{"compound": "hcp Co", "space_group": "P63/mmc, #194", "method": "PBEsol", "average volume per atom [Å^3/atom]": 10, "measured": "volume = 11.07 Å³/atom (diffraction)"}
{"compound": "SnGe2SeTe2", "space_group": "Cm", "method": "MACE-MPA-0 (machine-learned potential)", "average volume per atom [Å^3/atom]": 28}
{"compound": "ordered SnAs0.5P0.5", "space_group": "P4/mmm, #123", "method": "PBE+D3(BJ)", "average volume per atom [Å^3/atom]": 22}
{"compound": "hexagonal close-packed Re", "method": "PET-OMAD-S (machine-learned potential)", "average volume per atom [Å^3/atom]": 15, "measured": "volume = 14.71 Å³/atom (diffraction)"}
{"compound": "AgSe2Te", "space_group": "I4/mmm, #139", "method": "PBE", "average volume per atom [Å^3/atom]": 24}
{"compound": "CaF8Mg3", "space_group": "Pm-3m, #221", "method": "r2SCAN", "average volume per atom [Å^3/atom]": 11}
{"compound": "Cl6PbTi", "space_group": "R3, #146", "method": "PET-MAD-S 1.6+D3(BJ) (machine-learned potential)", "average volume per atom [Å^3/atom]": 28}
{"compound": "ordered Sc0.75In0.25N", "space_group": "C2/m, #12", "method": "PET-OMat-S (machine-learned potential)", "average volume per atom [Å^3/atom]": 12}